DFT results

Ba2ZrTiO6 (Fm-3m), neutral missing Ti atom, 40 atoms per supercell, pure elements as reference
functional: PET-OMat-S+D3(BJ) (machine-learned potential)
E_f: 15.09 eV

ReRu(10-10) surface (P-3m1), 7.1 Å thick layer
functional: DFT (PBEsol)
electron work function: 4.94 eV

Ga3AsSb2(100) surface (I-4m2), 8.5 Å thick layer
functional: PET-OMat-S+D3(BJ) (machine-learned potential)
γ_surf: 0.68 J/m2

WMo3Te3S2Se3 (Pm)
functional: DFT-LDA
effective mass of electrons: 0.72 m_e

ordered Mg0.5Zn0.5O(010) surface (Pmc21), 11.4 Å thick layer
functional: rigid-ion Morse (force field)
γ_surf: 1.23 J/m2

InGa6As2Sb5 (R3m)
functional: LAK
density of states N(E) averaged over approximately EF ± 0.4 eV: 0.033 states/eV per atom

Sn2Sb2SeTe4(010) surface (Cm), 6.1 Å thick layer
functional: r2SCAN meta-GGA
electron affinity: 3.69 eV

In (I4/mmm), (001) surface, 9.0 Å film
functional: DFT (PBEsol)
electron work function: 4.04 eV
experimental value: In (tetragonal, I4/mmm): work function = 4.12 eV

HgSiN2 (R3m)
functional: PBE+D3
remark: doubtful: the average over energy may be far from the value at the Fermi level itself, and can even change the other way
density of states N(E) averaged over approximately EF ± 0.4 eV: 0.094 states/eV per atom

Ge3Si3N8 (P-6), O substituting for N (next to 1 Ge and 2 Si), 1 in 24
functional: DFT (PBE)
lattice constant a: 7.959 Å
c-axis length: 3.016 Å
avg. dopant–NN distance (3 neighbors): 1.900 Å
ΔV/V (per-atom volumes): 1.395 %

Al3PAs2(100) surface (I-4m2), 4.0 Å thick layer
functional: HSE06 hybrid DFT
E_vac − E_VBM: 6.18 eV

fcc copper(001) surface, 10.7 Å thick layer
functional: DFT (PBEsol)
average nearest-neighbor distance ⟨dNN⟩: 2.503 Å
slab thickness d between the centres of the outermost atoms: 8.835 Å
closest atom–atom distance: 2.491 Å

B3N2P (Cm), (010) surface, 8.0 Å film
functional: DFT (PBE)
electron work function: 5.70 eV

MgCd2ZnO4 (Pm), neutral Cd vacancy (site 2 of 2), 32-atom cell, from the pure elements
functional: PET-OMat-S (machine-learned potential)
E_f: 4.60 eV

MoGeSi(110) surface (I4mm), 9.2 Å thick layer
functional: MACE-MPA-0 (machine-learned potential)
γ_surf: 1.55 J/m2

Mg2PdZn (P4/mmm), (110) surface, 9.1 Å film
functional: DFT (PBE)
remark: doubtful: it includes the strain energy of another functional's geometry
γ_surf: 0.90 J/m2

ordered Cd0.5Zn0.5Te (I-42d)
functional: HSE06@PBE
calculated lowest direct bandgap: 1.763 eV

Co7Al9 (Pm-3m), In substituting for Al (next to 7 Al and 7 Co), 1 in 18
functional: DFT (PBEsol)
density of states N(E) averaged over approximately EF ± 0.4 eV: 0.556 states/eV per atom
degree of spin polarisation around EF: 9.32 %
total spin magnetic moment of the cell: 3.255 μ_B
maximum local spin moment: 0.346 μ_B

Ga4TeSeS2 (P3m1), substitutional Sb impurity at the Te site, 1-in-4 replacement
functional: r²SCAN+D4
remark: doubtful: the moment doesn't fit the electron count, so bands are partly filled on this k-mesh
total spin magnetic moment of the cell: 0.556 μ_B
maximum local spin moment: 0.121 μ_B

ordered W0.5Mo0.5O3 (Pm), two-dimensional crystal, N = 2 layers
functional: SCAN
remark: doubtful
E_vac − E_VBM: 8.07 eV

In3PAsSb(010) surface (Imm2), 4.4 Å thick layer
functional: DFT (PBEsol)
average nearest-neighbor distance ⟨dNN⟩: 2.584 Å
slab thickness d between the centres of the outermost atoms: 4.039 Å
closest atom–atom distance: 2.476 Å

2H beta-gallium monoselenide, two-dimensional crystal, N = 2 layers
functional: PBE+D3(BJ)
calculated band-gap energy: 1.52 eV
experimental value: GaSe (P63/mmc): band gap = 3.5 eV (film, doped, 1 layer, 77 K, scanning tunnelling spectroscopy)

WSSe (R3m), two-dimensional crystal, N = 2 layers
functional: PBE+D3(BJ)
remark: doubtful
effective mass of electrons: 0.68 m_e

SrAs(10-10) surface (P-62m), 21.4 Å thick layer
functional: DFT (PBE)
electron work function: 2.19 eV